{"compound": "KCs", "space_group": "Pm-3m", "system": "-2% biaxial strain in the (001) plane", "method": "r2SCAN", "cell volume per atom [Å3/atom]": 98}
{"compound": "wurtzite CdS", "space_group": "P6₃mc", "system": "-2.4% biaxial strain in the (0001) plane, other dimensions held", "method": "LDA", "remark": "without LO-TO splitting", "ω_max(Γ) [cm⁻¹]": 324, "observed": "CdS (F-43m): highest zone-centre phonon 246 cm⁻¹ (film, 4.1 nm, 100 K, in situ resonant Raman)"}